First-principles data

Within MACE-MPA-0 (machine-learned potential), VWSe₄ (Cmmm, No. 65) is found to have a frequency of the lowest Γ-point optical mode (negative values denote imaginary frequencies) of 22.42 1/cm.
BSb (P6̄m2, No. 187) was studied in PBE+D2, where its frequency of the lowest Γ-point optical mode (negative values denote imaginary frequencies) equals -182.6 1/cm.
Within DFT (r2SCAN), rock-salt LiBr (Fm-3m) (+1.8% shear strain between [001] and [110]) is found to have a frequency of the lowest Γ-point optical mode (negative values denote imaginary frequencies) of 158.0 1/cm, a one-third of the trace of the high-frequency dielectric tensor of 3.216 and a zero-frequency electronic refractive index (directional average) of 1.793. When unstrained LiBr (Fm-3m) is measured, the electronic permittivity is 3.2 (square of refractive index) and the refractive index is 1.784 (at 589.3 nm).
Within vdW-DF-cx, HfZrO4 (P-4m2) is found to have a frequency of the lowest Γ-point optical mode (negative values denote imaginary frequencies) of 101.3 1/cm.
Within GFN1-xTB (tight binding), a 2D sheet of PbSe (+1% in-plane uniaxial strain perpendicular to the shortest lattice vector, other dimensions fixed) is found to have a frequency of the lowest Γ-point optical mode (negative values denote imaginary frequencies) of 39.56 1/cm.
Pb₂SbBr (P3m1, No. 156) (constrained to the Pb₂SbI lattice) was studied in DFT-PBEsol, where its frequency of the lowest Γ-point optical mode (negative values denote imaginary frequencies) equals 43.51 1/cm.
Within PET-OMAD-S (machine-learned potential), Nb3CN2 (C2/m) is found to have a frequency of the lowest Γ-point optical mode (negative values denote imaginary frequencies) of -64.69 1/cm.
La₄N₂Te₃ (Pnnm, No. 58) was studied in r2SCAN+D3(BJ)-ATM, where its frequency of the lowest Γ-point optical mode (negative values denote imaginary frequencies) equals 30.30 1/cm.
CoPdGeSi (Pm) was studied in PET-OMat-S (machine-learned potential), where its frequency of the lowest Γ-point optical mode (negative values denote imaginary frequencies) equals 107.6 1/cm.
Within MACE-MPA-0 (machine-learned potential), RhCu (Pmma, No. 51) is found to have a frequency of the lowest Γ-point optical mode (negative values denote imaginary frequencies) of 98.04 1/cm.
BiSbO₄ (Cmmm, No. 65) (under biaxial strain of +0.8% in the (001) plane) was studied in DFT-PBEsol, where its frequency of the lowest Γ-point optical mode (negative values denote imaginary frequencies) equals 79.66 1/cm, its one-third of the trace of the high-frequency dielectric tensor equals 6.446 and its zero-frequency electronic refractive index (directional average) equals 2.539.
AsSbSTe₂ (R3m, No. 160) was studied in PBE+D3(BJ), where its frequency of the lowest Γ-point optical mode (negative values denote imaginary frequencies) equals 48.13 1/cm.
Within DFT-PBEsol, R8 Si (under biaxial strain of +1% in the (0001) plane) is found to have a frequency of the lowest Γ-point optical mode (negative values denote imaginary frequencies) of 122.2 1/cm.
Y3TiO6 (Cm) was studied in MACE-MPA-0 (machine-learned potential), where its frequency of the lowest Γ-point optical mode (negative values denote imaginary frequencies) equals 84.76 1/cm.
A 2D sheet of CdI₂ (biaxially strained in plane by -3%) was studied in SevenNet-0 (machine-learned potential), where its frequency of the lowest Γ-point optical mode (negative values denote imaginary frequencies) equals 44.77 1/cm.
Within PET-OMat-S (machine-learned potential), AuAgSn₂ (Pmma, No. 51) is found to have a frequency of the lowest Γ-point optical mode (negative values denote imaginary frequencies) of 18.46 1/cm.
ZrSn4S8Se2 (P3m1) was studied in PET-MAD-S 1.6+D3(BJ) (machine-learned potential), where its frequency of the lowest Γ-point optical mode (negative values denote imaginary frequencies) equals 15.18 1/cm.
Within MACE-MPA-0 (machine-learned potential), Li₂CdPb (Fm3̄m, No. 225) (constrained to the Li₂MgPb lattice) is found to have a frequency of the lowest Γ-point optical mode (negative values denote imaginary frequencies) of 64.64 1/cm.
Within WC, rock-salt LuBi (Fm3̄m, No. 225) ([111] axis strained uniaxially by -0.8%) is found to have a frequency of the lowest Γ-point optical mode (negative values denote imaginary frequencies) of 121.1 1/cm.
Within PET-OMat-S (machine-learned potential), ZnFeO2 (P4/mmm) is found to have a frequency of the lowest Γ-point optical mode (negative values denote imaginary frequencies) of 115.2 1/cm.
Within MACE-MPA-0 (machine-learned potential), CdZn₄O₅ (Cm, No. 8) is found to have a frequency of the lowest Γ-point optical mode (negative values denote imaginary frequencies) of 63.83 1/cm.
A-La₂O₃ (biaxially strained by +2.25% in the (0001) plane, cell otherwise fixed) was studied in DFT-PBEsol, where its frequency of the lowest Γ-point optical mode (negative values denote imaginary frequencies) equals 98.09 1/cm, its one-third of the trace of the high-frequency dielectric tensor equals 4.842, its zero-frequency electronic refractive index (directional average) equals 2.200 and its optical anisotropy Δn (ne − no) equals -0.004. In experiments on unstrained La2O3 (P-3m1), the electronic permittivity is 4 (from refractive index squared) and the refractive index is 2.03 (at 589 nm, only one index listed).
Within DFT-PBEsol, α-NiS (P6₃/mmc, No. 194) is found to have a frequency of the lowest Γ-point optical mode (negative values denote imaginary frequencies) of 94.42 1/cm.
Nb₂CuAl (Pmmm, No. 47) (under biaxial strain of -1% in the (001) plane) was studied in PET-MAD-S 1.6 (machine-learned potential), where its frequency of the lowest Γ-point optical mode (negative values denote imaginary frequencies) equals 79.02 1/cm.